Computed values

Cd4HgTe5 (R3m); PW91; formation energy: -0.37 eV/atom
orthorhombic Mo2W (Fmmm, no. 69), shear strain of +3.6% between the [100] and [001] directions; DFT (PBE); electronic density of states near the Fermi level (within about 0.2 eV): 0.572 states/eV per atom; Fermi-surface average of v_F: 7.256 10⁵ m/s
trigonal C2Si (P3m1, no. 156), (0001) in-plane biaxial strain of -3.6%; non-SCC DFTB (tight binding) (remark: without LO-TO splitting); ω_max(Γ): 1182 cm^-1
pyrite-type Se2Zn (Pa-3, no. 205); DFT (PBEsol); density ρ: 6.097 g/cm³; mean nearest-neighbour (NN) spacing: 2.460 angstrom; a: 6.243 angstrom; mean bond length between the Zn site and its 6 nearest neighbours: 2.621 angstrom; vs lab value: a = 6.29 Å (pyrite, synthesized under high pressure)
C15 Ir2Th; r2SCAN+rVV10; electronic density of states near the Fermi level (within about 0.2 eV): 0.902 states/eV per atom
GaP; DFT-LDA (remark: without LO-TO splitting); ω_max(Γ): 368 cm^-1; vs lab value: highest zone-centre phonon = 365 cm⁻¹ (zincblende, quoted experimental phonon frequency)
TiTa4VC4 (C2/m), +2% biaxial strain in the (001) plane; PET-OMat-S (machine-learned potential); volume per atom: 12.6 Å³/atom
NaSc2AuO4 (C2/m), -2.4% uniaxial strain along [100]; DFT (PBE); volume per atom: 14.2 Å³/atom
trigonal ordered Ga0.5Al1.5BN3 (P3m1, no. 156); PET-MAD-S 1.6 (machine-learned potential) (remark: without LO-TO splitting); ω_max(Γ): 1194 cm^-1
ScN (P63mc), on the lattice of InN; RPBE; lowest optical phonon frequency at Γ (imaginary shown as negative): 166.9 cm^-1
hexagonal CaCuP (P63/mmc, no. 194), uniaxial [0001] strain of -1.5%; DFT (PBEsol); lowest optical phonon frequency at Γ (imaginary shown as negative): 106.5 cm^-1
Al2Te3, sheet; PBE+D4; formation energy: -0.30 eV/atom